DFT results

As measured, PbSe (Fm-3m) has a bulk modulus of 54 GPa (cubic, from single-crystal elastic constants). At the PET-MAD-S 1.6 (machine-learned potential) level, B1 lead monoselenide shows a bulk modulus K of 48 GPa.
According to DFT-LDA, trigonal NaCuMnTeSe in P3m1, #156 (1/1 superlattice) has a highest spin moment of any atom of 4.057 Bohr magnetons.
At the GGA-PBEsol level, hexagonal Ti₂AlO in P6₃/mmc, #194 shows a calculated electronic band gap of 0.00 eV.
At the r²SCAN level, monoclinic Na₂RhSbSe₄ in P2₁/m, #11 (2/2 superlattice) shows a ΔHf of -0.75 eV per atom.
Measurements on LiBC (P63/mmc) find a = 2.75, c = 7.05 Å (hexagonal layered, powder, laboratory X-ray diffraction). According to r²SCAN, hexagonal lithium borocarbide in P6₃/mmc, #194 has an a-axis length of 2.740 Å, a c-axis length of 6.990 Å, a crystal density of 2.175 g/cc, a mean NN distance of 1.840 Å and a mean interatomic distance between lithium and its 12 nearest neighbouring atoms of 2.357 Å.
According to r²SCAN, orthorhombic HfZrFeNi in Amm2, #38 has a crystal density of 9.965 g/cc, a mean NN distance of 2.628 Å, an a-axis length of 4.182 Å, a lattice constant b of 3.208 Å, a c-axis length of 9.545 Å and a mean interatomic distance between iron and its 9 nearest neighbouring atoms of 2.667 Å.
At the GGA-PBEsol level, tetragonal Ca₂CuZn₄Ge₃ in P-4m2, #115 shows a ΔHf of -0.34 eV per atom.
According to GGA-PBEsol, CsRbH2Te2 in Pm (1 + 1 superlattice) has an atomic volume of 35.3 Å³/atom.
At the HSE level, L12 TiIr₃ in Pm-3m, #221 shows a ΔHf of -0.86 eV per atom.
According to HSE, tetragonal MnCrB₂ in I-4m2, #119 (1/1 superlattice) has a calculated electronic band gap of 0.00 eV.
At the DFT-LDA level, orthorhombic CdTiAlGa in Pmmm, #47 (1/1 superlattice) shows an atomic volume of 15.9 Å³/atom.
According to r²SCAN, orthorhombic Ta₂RhCu₅ in Amm2, #38 has an atomic volume of 13.4 Å³/atom.
At the MGGAC level, tetragonal TiCo₃ in I4/mmm, #139 (remark: doubtful) shows a net spin moment of 0.82 Bohr magnetons per atom.
At the GGA-PBEsol level, monoclinic CoIr₂PdGe₄ in Pm, #6 shows an atomic volume of 14.9 Å³/atom.
According to SCAN, ZrSnO4 in Cmmm (1 + 1 superlattice) has a hole eff. mass (directional harmonic avg.) of 1.698 m_0.
According to r²SCAN, orthorhombic PdSn has a ΔHf of -0.51 eV per atom.
At the HSE level, rhombohedral CsRbBr₂Cl₄ in R-3m, #166 (1/1 superlattice) shows a ΔHf of -1.11 eV per atom.
In the lab, Fe3Si (Fm-3m) shows a formation enthalpy of -103 kJ/mol (at 298 K, by metal solution calorimetry). According to DFT-LDA, cubic triiron silicide in Pm-3n, #223 has a ΔHf of -0.33 eV per atom.
According to r2SCAN+D3(BJ), trigonal HfTiS₄ in P-3m1, #164 (2/2 superlattice) has a density of states N(E) averaged over approximately EF ± 0.4 eV of 0.342 states/eV per atom.
At the OFR2 level, hexagonal molybdenum monophosphide in P-6m2, #187 (remark: doubtful: it includes the strain energy of another functional's geometry) shows a ΔHf of -0.68 eV per atom.
According to PBEsol+DMFT, tetragonal MnCo₃Al₂Ga₂ in P4mm, #99 (2/2 superlattice) has a largest long-lived d-shell local moment in the paramagnetic state of 2.204 Bohr magnetons and a largest unscreened (instantaneous) d-shell local moment of 2.737 Bohr magnetons.
Measurements on Mg2C3 (Pnnm) find a formation enthalpy of 79.5 kJ/mol (298 K). At the DFT-LDA level, monoclinic dimagnesium tricarbide in C2/m, #12 (remark: doubtful: it includes the strain energy of another functional's geometry) shows a ΔHf of 0.20 eV per atom.
At the r2SCAN+D3(BJ) level, a 2D form of cadmium dibromide shows a calculated direct band gap of 3.963 eV.
According to SCAN, orthorhombic Zr₂PtCo₃Si₂Ge₂ in Pmm2, #25 (1/1 superlattice) (remark: doubtful: it includes the strain energy of another functional's geometry) has a ΔHf of -0.76 eV per atom.